VAg₂PO₆ (C2/m, no. 12), +1% biaxial strain in the (010) plane / DD-r²SCANH / theoretical bandgap 3.98 eV
Cd2YAsO6 (R3) / HSE / theoretical bandgap 3.54 eV
YSc3As3S (Amm2) / r²SCAN+rVV10 / theoretical bandgap 0.00 eV
Li₂H₄O₂BrI (Pmm2, no. 25), +0.5% uniaxial strain along [001] / GGA-PBEsol / theoretical bandgap 3.86 eV
WZn₃N₄ (I4̄2m, no. 121) / TASK / theoretical bandgap 2.90 eV; vs measured: WZn3N4 (Pmn21): band gap 4.0 eV (powder, diffuse reflectance)
Cu₂LuLaO₂Se₂ (P4mm, no. 99), -0.8% uniaxial strain along [100] / r²SCAN / theoretical bandgap 1.48 eV
beta-zirconium molybdate / HSE / theoretical bandgap 4.35 eV
MoTi₃Si₂ (Fmm2, no. 42), +2% uniaxial strain along [010] / GGA-PBEsol / theoretical bandgap 0.00 eV
TiSeTe (F4̄3m, no. 216), on the lattice of HfSeTe / LDA / theoretical bandgap 0.00 eV
CdCu₂I₄ (P4̄2m, no. 111) / GFN1-xTB (tight binding) / theoretical bandgap 2.17 eV
Zr₂Ta₂CN (P3m1, no. 156) / r²SCAN / theoretical bandgap 0.00 eV
BaSr2ZnSi2O8 (P-3m1) / PBEsol+U / theoretical bandgap 4.72 eV
In6WO12 (R-3), -1.2% uniaxial strain along [0001] / HSE / theoretical bandgap 3.75 eV
Cu₃Ti₅ (Im3̄m, no. 229) / HSE12 / theoretical bandgap 0.00 eV
Ca₃SrTe₂S₂ (Cmmm, no. 65), -0.75% biaxial strain in the (001) plane / r²SCAN / theoretical bandgap 2.20 eV
AgYGaSn (Pmmm) / vdW-DF3-opt2 / theoretical bandgap 0.00 eV
LiHgBiF6 (P3), -0.5% uniaxial strain along [0001] / HISS / theoretical bandgap 5.50 eV
Mg3VO4 (P2/c), -3.6% biaxial strain in the (100) plane, other dimensions held / GW (G0W0@r²SCAN) / theoretical bandgap 3.78 eV
Pd₂LaCaAs₂ (P3̄m1, no. 164), +3.6% uniaxial strain along [11-20], other dimensions held / GGA-PBEsol / theoretical bandgap 0.00 eV
In2Al2AsP3 (P3m1) / TASK / theoretical bandgap 1.92 eV
IrZrSb (F4̄3m, no. 216), -2.4% biaxial strain in the (001) plane / HSE / theoretical bandgap 1.98 eV; vs measured: unstrained IrZrSb (F-43m): optical gap 1.9 eV (diffuse reflectance)
AgAlTe2 (I-42d), +0.8% uniaxial strain along [110] / Hartree-Fock / theoretical bandgap 7.94 eV; vs measured: unstrained AgAlTe2 (chalcopyrite, I-42d): band gap 2.2 eV
wurtzite ZnO (P63mc), +2.4% biaxial strain in the (10-10) plane, other dimensions held / DD-r²SCANH / theoretical bandgap 3.11 eV; vs measured: unstrained ZnO (P63mc): band gap 3.4 eV (0 K)
PdBaO₃ (C2/m, no. 12) / HSE / theoretical bandgap 3.21 eV
HfO2 (Pca21), +2.4% shear strain between [100] and [010] / GGA-PBEsol / theoretical bandgap 4.33 eV; vs measured: unstrained HfO2 (monoclinic, P21/c): band gap 5.8 eV
SrAs₂Se₃S (P1, no. 1) / evGW0@r²SCAN / theoretical bandgap 2.24 eV
titanium diselenide (P6₃mc, no. 186), +1.6% biaxial strain in the (0001) plane / HSE06+D3(BJ) / theoretical bandgap 0.00 eV; vs measured: unstrained TiSe2 (1T, normal state (1x1x1), P-3m1): band gap 0.08 eV (300 K, ARPES)
Na₂H₂SSe (Pm, no. 6) / r²SCAN / theoretical bandgap 3.54 eV
magnesium peroxide (Pa3̄, no. 205), -3% biaxial strain in the (001) plane / TASK / theoretical bandgap 5.21 eV; vs measured: MgO2 (Pa-3): optical gap 4.41 eV (nanostructure, UV-Vis absorption)
spinel magnesium indium selenide / HSE / theoretical bandgap 1.82 eV
ordered MgSe₀.₅Te₀.₅ (I4̄2d, no. 122), at 1.5 GPa / vdW-DF / theoretical bandgap 2.58 eV
HfSr₄Ge₃O₁₂ (P1̄, no. 2) / GGA-PBEsol / theoretical bandgap 2.27 eV